At the PBEsol+D3 level, tetragonal O2 Sn1 Zn1 (space group P4mm) (remark: doubtful: the cell is unstable against strain in DFT) shows an elastic constant C11 of 114.1 GPa, an elastic constant C12 of 114.2 GPa, an elastic constant C13 of 36.14 GPa, an elastic constant C33 of 44.41 GPa and an elastic constant C44 of 10.42 GPa.

According to DFT (LDA), cubic C3 Ge1 Pb4 (space group P-43m) has a Poisson's ratio (Hill average) of 0.298, a longitudinal speed of sound in a polycrystal of 3.682 km/s, a transverse speed of sound in a polycrystal of 1.974 km/s and an elastic Debye temperature of 238.7 K.

According to DFT-HSE06, trigonal Mg2 O3 Zn1 (space group P-3m1) (uniaxial strain ε = -1.5% along [0001]) has a computed smallest direct gap of 5.169 eV.

At the DFT (LDA) level, cubic ordered RuGe0.5Si0.5 (space group Fm-3m) shows a volume of 12.7 Å³/atom.

At the DFT-r2SCAN level, B1 lithium chloride (under biaxial strain of +4.5% in the (110) plane, other dimensions fixed) shows a mean electron mass of 0.47 m_e.

According to rev-vdW-DF2, rhombohedral Br1 I1 Pd1 (space group R3m) has an energy of formation of -0.41 eV/atom.

At the DFT-r2SCAN level, orthorhombic Co2 Nb1 Ru1 (space group Pmm2) shows a density of states within about 0.4 eV of the Fermi level of 0.927 states/eV per atom.

At the MACE-MPA-0 (machine-learned potential) level, tetragonal O6 Pb1 Sn1 Ti2 (space group P4mm) shows a shear modulus (Hill average) of 37.88 GPa, a Young's modulus (Hill average) of 95.81 GPa, an elastic constant C11 of 191.8 GPa, an elastic constant C12 of 35.51 GPa, an elastic constant C13 of 34.87 GPa and an elastic constant C33 of 74.79 GPa.

At the EAM (force field) level, tetragonal Al1 Zr2 (space group I4/mcm) (+0.5% equibiaxial strain in (001)) (remark: doubtful: it relaxed to a cell whose proportions differ from the given one's by over 8%) shows an energy relative to the unstrained cell of 0.292 meV/atom and a mean in-plane stress, positive in tension of 0.435 GPa.

At the DFT-PBEsol level, rock-salt SnS (space group Fm-3m) shows a volume of 23.6 Å³/atom. When SnS (Fm-3m) is measured, the volume is 24.39 Å³/atom (diffraction).

According to DFT-PBE, rutile platinum dioxide has a density of states within about 0.2 eV of the Fermi level of 0.477 states/eV per atom.

According to PBE+U, monoclinic Ba2 Mn3 O14 Pd7 (space group C2/m) has a net moment of 0.19 μB/atom.

At the DFT-PBE level, trigonal C7 Si4 Sn5 (space group P3m1) shows a density of states within about 0.4 eV of the Fermi level of 0.272 states/eV per atom.

According to DFT-PBEsol, orthorhombic Ag1 Cu1 Hg1 I4 (space group P222) has an energy of formation of -0.53 eV/atom.

At the DFT-PBE level, tetragonal ordered Sn0.2Si0.3Ge0.5 (space group I-4m2) (remark: doubtful: the gap is so narrow that the bands may be crossed or inverted) shows a computed smallest direct gap of 0.131 eV.

At the SevenNet-l3i5 (machine-learned potential) level, 3R-copper indium oxide (under biaxial strain of +1.6% in the (11-20) plane, other dimensions fixed) shows an energy relative to the unstrained cell of 7.127 meV/atom and a mean in-plane stress, positive in tension of 4.825 GPa.

At the DFT-r2SCAN level, monoclinic Al1 Ga3 N7 Sc3 (space group Cm) shows a mean electron mass of 0.47 m_e.

At the r2SCAN+rVV10 level, AlB2N3 (space group R32) shows a mean electron mass of 0.67 m_e.

According to PBE+D3(BJ), trigonal Cd2 Hg1 Te6 Zn3 (space group P3m1) (remark: doubtful: it includes the strain energy of another functional's geometry) has an energy of formation of -0.41 eV/atom.

According to DFT-PBE, an ultrathin sheet of germanium monosulfide (remark: doubtful: it relaxed to a cell whose proportions differ from the given one's by over 8%) has an electron affinity of 3.35 eV.

At the PW91 level, Zn6SSe3Te2 (space group P3m1) (at 4.5 GPa) shows a volume of 23.2 Å³/atom.

At the PET-OMat-S (machine-learned potential) level, monoclinic C5 Nb4 Ti4 (space group Cm) (remark: without LO-TO splitting) shows a top optical phonon of 673 cm-1.

According to DFT-r2SCAN, cubic Pa3 Sb4 (space group I-43d) (uniaxial strain ε = +0.5% along [110]) has a density of 10.23 g/cm³, a mean distance to the nearest neighbour of 3.121 Å, a shortest distance from Sb to its first shell of neighbours of 3.119 Å, a longest distance from Sb to its first shell of neighbours of 3.453 Å and a mean transverse strain of -0.147 %.

According to DFT-PBEsol, tetragonal Pb2 Se3 Sn1 (space group I4/mmm) (P = 4 GPa) has a volume of 26.0 Å³/atom.

According to DFT-PBEsol, tetragonal Cr3 Ga1 In1 Mn1 (space group P4mm) has a volume of 12.9 Å³/atom.

At the PET-OMAD-S (machine-learned potential) level, orthorhombic ordered In0.4Ga0.6As (space group Imm2) (-1.6% equibiaxial strain in (001)) shows an energy relative to the unstrained cell of 3.383 meV/atom and a mean in-plane stress, positive in tension of -1.384 GPa.

At the DFT-r2SCAN level, rhombohedral Ga1 In1 O3 (space group R-3) (-0.5% equibiaxial strain in (0001)) shows a mean electron mass of 0.21 m_e.

According to MACE-MPA-0 (machine-learned potential), orthorhombic Al3 As3 Ga1 Sb1 (space group Pmm2) has a bulk modulus of 67 GPa.

At the DFT-PBEsol level, hexagonal Gd2O3 (space group P-3m1) (-1% biaxial strain in the (0001) plane) shows a strain normal to the (0001) plane of 1.164 %.

At the DFT (LDA) level, hexagonal Cd1 Ir1 Th1 (space group P-62m) shows a density of states within about 0.2 eV of the Fermi level of 0.757 states/eV per atom.

At the PBE0@PBE level, trigonal Cd2 S3 Se1 Zn2 (space group P3m1) (under biaxial strain of +3% in the (0001) plane, other dimensions fixed) shows a computed band gap of 2.84 eV.

According to PET-MAD-S 1.6 (machine-learned potential), GaInY2N4 (space group P4/mmm) has a bulk modulus of 163 GPa.